Simulation summary

Cd1 Te2 Zn1 (R3m, No. 160), (11-20)-oriented surface, 6.8 Å thick film / PBE0@PBE / valence band maximum below the vacuum level 6.13 eV
Hf1 S6 Sn2 (C2/m, No. 12), freestanding sheet, 2-layer slab / r2SCAN / valence band maximum below the vacuum level 6.90 eV
ZnSiPAs (R3m), (11-20) surface, 3.8 Å film / LDA / valence band maximum below the vacuum level 5.87 eV
S1 Se1 W1 (Cm, No. 8), freestanding sheet, thickness 1 layer / r2SCAN+D3(BJ) (remark: doubtful) / valence band maximum below the vacuum level 5.49 eV
Hf3 S4 Se4 Zr1 (Pm, No. 6), freestanding sheet, 2-layer slab / PBE / valence band maximum below the vacuum level 5.81 eV
thorium orthosilicate (ThSiO4), (110)-cut slab, thickness ≈ 13 Å / LDA / valence band maximum below the vacuum level 7.36 eV
orthorhombic germanium(II) sulfide (Pnma, No. 62), freestanding sheet, 3-layer slab / r2SCAN+rVV10 / valence band maximum below the vacuum level 5.12 eV; vs experiment: GeS (orthorhombic (GeS-type, Pnma)): ionisation energy 5.7 eV (photoemission)
C1 Si2 (Imm2, No. 44), (100)-oriented surface, 9.7 Å thick film / PBE / valence band maximum below the vacuum level 5.36 eV